Calculated properties

LDA run on anatase-phase TiO2 with 2 Er substituted for Ti and 1 O atom removed in a cell of 16 formula units, most favorable arrangement found, cell and ions relaxed, space group Pm, axes referred to ideal anatase, a ≤ b (remark: not checked against measurements; the anatase cell is probably only metastable) finished: a = 3.765 Å, unit cell parameter b = 3.769 Å, lattice constant c = 9.810 Å, formula-unit volume = 34.81 Å^3
PBEsol run on AlN:Sc (41.7 cat%), layered hexagonal structure with the layers fixed flat, pinned to the wurtzite polymorph's (0001) surface mesh, biaxial in-plane strain of -1%, cation disorder from a single Al28Sc20N48 SQS (remark: not checked against measurements) finished: lattice constant a = 3.285 Å, c = 4.494 Å
r2SCAN+rVV10 run on perovskite SrTiO3 with 1 Nb for Ti and 1 N for O in 8 formula units, lowest arrangement found, stress-free, space group P1, pseudocubic axes a ≤ b ≤ c (remark: not checked against measurements) finished: a = 3.897 Å, unit cell parameter b = 3.897 Å, lattice constant c = 3.962 Å, formula-unit volume = 60.17 Å^3, mean angle subtended at a shared anion by adjacent octahedral cations = 170.5 deg
r2SCAN run on Pca2₁ Hf0.5Zr0.5O2 with an uncompensated oxygen-vacancy concentration of 1.56% of the O sublattice, (111) film, 0% biaxial strain, one Hf16Zr16O63 SQS (remark: not checked against measurements) finished: lattice constant a = 5.264 Å, b-axis lattice parameter = 5.054 Å, c = 5.071 Å
r2SCAN run on wurtzite AlN with Sc on 25% of the cation sites, with the dopants confined to every second basal plane, stress-free, Al36Sc12N48 cell finished: lattice constant a = 3.216 Å, c = 5.056 Å
r2SCAN run on polar orthorhombic ZrO2 (space group Pca2_1) with 3.12% of the cations replaced by Al and 3.12% by Ta, zero pressure, one Zr30AlTaO64 SQS (remark: not checked against measurements) finished: lattice constant a = 5.287 Å, b-axis lattice parameter = 5.054 Å, c = 5.083 Å
r2SCAN run on gadolinium-doped wurtzite AlN (16.7% of cation sites), (0001) film, -1% biaxial strain, one Al40Gd8N48 SQS (remark: not checked against measurements) finished: lattice constant a = 3.200 Å, c = 5.152 Å
PBEsol run on layered hexagonal AlN alloyed with Ca and Ta (4.17% and 2.08% of the cation sublattice, respectively), flat layers imposed, zero pressure, one Al45Ca2TaN48 SQS (remark: not checked against measurements) finished: lattice constant a = 3.337 Å, c = 4.187 Å
LDA run on Zr-doped wurtzite AlN with Zr on 6.25% of cation sites and charge-compensating vacancies on 2.08% of cation sites, (0001) film, +1% biaxial strain, one Al44Zr3N48 SQS (remark: not checked against measurements) finished: lattice constant a = 3.165 Å, c = 4.881 Å
RPBE run on LiPd2Sn in Fm-3m (remark: the lattice has imaginary phonons at 295 K in one or more functionals) finished: a = 6.4125 Å; vs experimental value: a = 6.264 Å (Heusler L21, 300 K, powder XRD)
r2SCAN run on zincblende Al0.83Sc0.17N with 4.17% Gd cation substitution, zero pressure, one Al38Sc8Gd2N48 SQS (remark: not checked against measurements) finished: lattice constant a = 4.494 Å
r2SCAN run on Be-substituted Zn0.67Mg0.33O in the rocksalt structure (Be cation-site fraction 8.33%), zero pressure, one Zn28Mg16Be4O48 SQS (remark: not checked against measurements) finished: lattice constant a = 4.234 Å
PBEsol run on wurtzite GaN alloyed with Zn and Ta at 8.33% and 4.17% of the cation sites, respectively, zero pressure, one Ga42Zn4Ta2N48 SQS (remark: not checked against measurements) finished: lattice constant a = 3.199 Å, c = 5.202 Å
r2SCAN+rVV10 run on Zr-doped anatase TiO2 (3 Zr replacing Ti per 8 f.u.), single stress-free SQS cell, P2, axes as in undistorted anatase, a ≤ b (remark: not checked against measurements) finished: a = 3.858 Å, unit cell parameter b = 3.858 Å, lattice constant c = 10.015 Å, formula-unit volume = 37.26 Å^3, largest departure of a unit-cell angle from 90° = 0.3 deg
HSE06 run on polar Pca2₁ phase of ZrO2 with 9.38 cat.% Co and compensating vacancies on 4.69% of O sites, zero pressure, one Zr29Co3O61 SQS (remark: not checked against measurements) finished: lattice constant a = 5.236 Å, b-axis lattice parameter = 5.051 Å, c = 5.106 Å
PBEsol run on polar Pca2₁ phase of ZrO2 with 6.25 cat.% Sc and compensating vacancies on 1.56% of O sites, (001) film, -1% biaxial strain, one Zr30Sc2O63 SQS (remark: not checked against measurements) finished: lattice constant a = 5.194 Å, b-axis lattice parameter = 4.999 Å, c = 5.115 Å
PBEsol run on zincblende AlN with 8.33% Gd cation substitution, zero pressure, one Al44Gd4N48 SQS (remark: not checked against measurements) finished: lattice constant a = 4.451 Å
r2SCAN+rVV10 run on layered hexagonal (held flat) Al0.67Sc0.33N with B on 12.5% of the cation sites, stress-free, one quasi-random Al26Sc16B6N48 cell (remark: not checked against measurements) finished: lattice constant a = 3.359 Å, c = 4.462 Å
PBEsol run on CuPt7 in Fm-3m finished: a = 7.7642 Å; vs experimental value: a = 7.789 Å (diffraction)
PBEsol run on a (111) superlattice of perovskite SrTiO3 and BaTiO3, 3 and 1 cation planes in turn, stress-free, space group Cm, pseudocubic axes a ≤ b ≤ c (remark: not checked against measurements; its symmetry isn't settled) finished: a = 3.916 Å, unit cell parameter b = 3.918 Å, lattice constant c = 3.920 Å, formula-unit volume = 60.15 Å^3, mean angle subtended at a shared anion by adjacent octahedral cations = 174.7 deg, largest departure of a unit-cell angle from 90° = 0.1 deg
r2SCAN+rVV10 run on anatase TiO2 co-doped with 1 Ga and 1 Sb on Ti sites per 8 formula units, most stable ordering identified (P-42m), optimized at zero stress, undistorted anatase axes labeled so that a ≤ b (remark: not checked against measurements) finished: a = 3.779 Å, unit cell parameter b = 3.779 Å, lattice constant c = 9.696 Å, formula-unit volume = 34.61 Å^3
PBEsol run on perovskite SrTiO3 with 4 Ca for Sr in 8 formula units, one quasi-random cell, (001) film clamped to the lattice of SrRuO3, space group Pm, pseudocubic axes a ≤ b (remark: not checked against measurements; for one orientation of the dopants) finished: a = 3.900 Å, unit cell parameter b = 3.900 Å, lattice constant c = 3.816 Å, formula-unit volume = 58.04 Å^3
r2SCAN run on Al0.83Sc0.17N:La (8.33 cat%), layered hexagonal structure with the layers fixed flat, zero pressure, one Al36Sc8La4N48 SQS (remark: not checked against measurements) finished: lattice constant a = 3.457 Å, c = 4.355 Å
LDA run on wurtzite GaN with Sc on 25% of the cation sites, (0001) film at +3% biaxial strain, one quasi-random Ga36Sc12N48 cell (remark: not checked against measurements) finished: lattice constant a = 3.336 Å, c = 4.998 Å
LDA run on perovskite CaHfO3, (001) film at +2% biaxial strain, space group P21/m, pseudocubic axes a ≤ b (remark: not checked against measurements) finished: a = 4.016 Å, unit cell parameter b = 4.016 Å, lattice constant c = 3.895 Å, formula-unit volume = 62.79 Å^3, mean angle subtended at a shared anion by adjacent octahedral cations = 145.7 deg, largest departure of a unit-cell angle from 90° = 2.1 deg
r2SCAN run on Td-niobium iridium tetratelluride, c > b > a (remark: without dispersion, so weakly bound layers or chains may lie too far apart) finished: a = 3.817 Å, unit-cell parameter b = 12.658 Å, lattice constant c = 13.890 Å; vs experimental value: a = 3.79, b = 12.521, c = 13.143 Å (orthorhombic layered, single crystal, 300 K, single-crystal X-ray diffraction, on the paper's own axes)
r2SCAN run on AlNbNi2 in Fm-3m (remark: the lattice has imaginary phonons at 295 K in one or more functionals) finished: a = 5.948 Å; vs experimental value: a = 5.974 Å (Cu2MnAl type)
r2SCAN run on B2Rh3Y in P6/mmm finished: a = 5.388 Å, lattice constant c = 3.122 Å
r2SCAN+rVV10 run on TiO2 in the anatase structure, (100) film at -1% biaxial strain, space group Imma, the ideal anatase cell's axes (remark: not checked against measurements) finished: a = 3.806 Å, unit cell parameter b = 3.737 Å, lattice constant c = 9.433 Å, formula-unit volume = 33.54 Å^3
HSE06 run on polar orthorhombic (Pca21) ZrO2 with Ti on 3.12% of the cation sites, stress-free, one quasi-random Zr31TiO64 cell (remark: not checked against measurements) finished: lattice constant a = 5.271 Å, b-axis lattice parameter = 5.047 Å, c = 5.077 Å
r2SCAN run on Al3C5Hf3 in P63/mmc finished: a = 3.318 Å, lattice constant c = 27.402 Å
r2SCAN run on Si-doped polar orthorhombic (Pca2_1) HfO2 with Si on 3.12% of the cation sites and uncompensated vacancies on 1.56% of the O sites, zero pressure, one Hf31SiO63 SQS (remark: not checked against measurements) finished: lattice constant a = 5.250 Å, b-axis lattice parameter = 5.012 Å, c = 5.031 Å